First-principles data

tetragonal Bi2CdCaCs2 [P-4m2] was studied in PET-OMAD-S (machine-learned potential), where its cell volume per atom equals 39.7 A^3/atom.
Within DFT-PBEsol, orthorhombic PbCu2S2Se [Imm2] is found to have a cell volume per atom of 21.5 A^3/atom.
rhombohedral Sn2O3 [R-3] was studied in DFT (LDA), where its cell volume per atom equals 16.2 A^3/atom.
TaNb2Ru6Pt3 [C2/m] was studied in MACE-MPA-0 (machine-learned potential), where its cell volume per atom equals 15.2 A^3/atom.
tetragonal Mo2Ta [P4/mmm] was studied in DFT-PBEsol, where its cell volume per atom equals 16.0 A^3/atom.
GaAl2BP4 [P3m1] was studied in DFT (r2SCAN), where its cell volume per atom equals 18.2 A^3/atom.
cubic AgPtNb6 [Pm-3] was studied in mBEEF, where its cell volume per atom equals 17.1 A^3/atom.
WC-type RuB was studied in TM, where its cell volume per atom equals 10.0 A^3/atom.
hcp Mg (uniaxial [11-20] strain of -3.6%) was studied in DFT-PBEsol, where its cell volume per atom equals 22.2 A^3/atom. Experimentally, unstrained Mg (P63/mmc) has a volume of 23.24 Å³/atom (diffraction).
Within WC, BaSrSn2Se4 [P2/m] is found to have a cell volume per atom of 30.2 A^3/atom.
trigonal WVNb [P3m1] was studied in MACE-MPA-0 (machine-learned potential), where its cell volume per atom equals 15.9 A^3/atom.
Within DFT-PBEsol, rhombohedral ordered Cd0.5Hg0.5Se0.25Te0.75 [R3m] is found to have a cell volume per atom of 32.8 A^3/atom.
Within HSE06+D3(BJ), trigonal Ti2HfS4Se2 [P-3m1] is found to have a cell volume per atom of 19.9 A^3/atom.
Within DFT (r2SCAN), trigonal Ba3P2O2Se6 [P-3m1] is found to have a cell volume per atom of 28.2 A^3/atom.
Within rVV10, TiSnPtS6 [P3m1] is found to have a cell volume per atom of 21.0 A^3/atom.
Within DFT (r2SCAN), monoclinic AuNaRb3ICl2 [Pm] is found to have a cell volume per atom of 37.1 A^3/atom.
rhombohedral TaZr3C2N2 [R-3m] (+3% (0001) biaxial strain) was studied in DFT-PBEsol, where its cell volume per atom equals 12.2 A^3/atom.
rhombohedral NiPtIrSi3 [R3m] was studied in SG4, where its cell volume per atom equals 14.6 A^3/atom.
Within r2SCAN+SOC, rhombohedral InAlPdBa [R3m] is found to have a cell volume per atom of 27.2 A^3/atom.
Within DFT (r2SCAN), monoclinic PtMo [P21/m] is found to have a cell volume per atom of 15.4 A^3/atom.
Within HSE12, monoclinic VGaO4 [C2/m] is found to have a cell volume per atom of 11.2 A^3/atom.
orthorhombic GaMoHf [Imma] was studied in DFT-PBEsol, where its cell volume per atom equals 16.9 A^3/atom.
tetragonal MoTa2C2Si [I4mm] was studied in MS0, where its cell volume per atom equals 13.3 A^3/atom.
Within DFT (LDA), rhombohedral ordered Hg0.4Zn0.6S0.8Se0.2 [R3m] is found to have a cell volume per atom of 21.5 A^3/atom.